{"compound": "Ba2Zn2AsSbF2", "space_group": "P4mm", "method": "CAM-B3LYP", "calculated smallest direct gap [eV]": 2.735}
{"compound": "C7H7IN2O", "space_group": "P-1", "method": "HSE06+D3(BJ)", "calculated smallest direct gap [eV]": 2.937}
{"compound": "LiAsO2", "space_group": "P2_1/m", "method": "MS2", "calculated smallest direct gap [eV]": 3.160}
{"compound": "GeSe2", "space_group": "P4_12_12", "method": "HSE06", "calculated smallest direct gap [eV]": 2.500, "hole mass (harmonic mean over directions) [m_e]": 0.761, "measured": "GeSe2 (P21/c): band gap = 2.74 eV (at an unstated temperature)"}
{"compound": "SbGaN2", "space_group": "P3m1", "system": "3 GPa", "method": "mBJ", "remark": "doubtful: the gap is so narrow that the bands may be crossed or inverted", "calculated smallest direct gap [eV]": 0.500}
{"compound": "CsCN5O2", "space_group": "Cc", "system": "lattice parameters set to RbCN5O2 values", "method": "HSE06", "calculated smallest direct gap [eV]": 4.444}
{"compound": "Fe4Si3Ge5", "space_group": "C2", "method": "HSE06", "calculated smallest direct gap [eV]": 0.808}
{"compound": "In3GaSe3S", "space_group": "R3m", "method": "PBE0", "calculated smallest direct gap [eV]": 1.831}